Crystal & Space group & Case & Method & Remark & ω_max(Γ) [1/cm] & observed \\
\hline
Ag₃Au₃Sn₂ & #160 & - & PET-OMat-S (machine-learned potential) & without LO-TO splitting & 123 & - \\
MgCoTe₄ & #14 & - & SevenNet-0 (machine-learned potential) & without LO-TO splitting & 220 & - \\
GeSe & - & nanosheet, -2% equibiaxial in-plane strain & PET-OMAD-S (machine-learned potential) & without LO-TO splitting & 220 & - \\
GeTi₂O₆ & #5 & - & SevenNet-l3i5 (machine-learned potential) & without LO-TO splitting & 959 & - \\
CrMoN₂ & #164 & - & PET-OMat-S (machine-learned potential) & without LO-TO splitting & 602 & - \\
ReSeTe & - & nanosheet & GGA-PBE & without LO-TO splitting & 249 & - \\
HfSiO4 & F-43m & -1.6% biaxial strain in the (001) plane & GGA-PBE & without LO-TO splitting & 1067 & unstrained HfSiO4 (I41/amd): highest zone-centre phonon = 1018 cm⁻¹ (Raman spectroscopy) \\
BaCaW₂O₈ & #82 & - & PET-MAD-S 1.6 (machine-learned potential) & without LO-TO splitting & 938 & - \\
CoAgAl₂ & #123 & - & GGA-PBEsol & without LO-TO splitting & 356 & - \\
TiN & - & lattice fixed to that of ZrN & optB86b-vdW & without LO-TO splitting & 263 & - \\
GeSi₃ & #156 & lattice fixed to that of SnSi₃ & PET-MAD-S 1.6 (machine-learned potential) & without LO-TO splitting & 436 & Si0.75Ge0.25 (diamond-type random alloy, Fd-3m): highest zone-centre phonon = 502 cm⁻¹ (film, 300 K, Raman scattering) \\
Ga₂PAs & #156 & - & GGA-PBE & without LO-TO splitting & 353 & - \\